| compound | symmetry | functional | result | experimental value |
|---|---|---|---|---|
| orthorhombic K2CuTaSe4 | Fddd, #70 | DFT (r2SCAN) | volume 29.5 Å³/atom | volume 28.92 Å³/atom (293 K, diffraction) |
| C15 HfW2 (210) surface | - | DFT (r2SCAN) | work function 3.81 eV | - |
| Mg4VO5 | C2/m | hybrid DFT (HSE06) | calculated least direct gap 3.60 eV | - |
| ilmenite-type MgSnO3 | R-3 | r²SCAN+rVV10 | density 5.67 g/cm³; energy above competing phases 5 meV/atom; cohesive energy 5.14 eV/atom | - |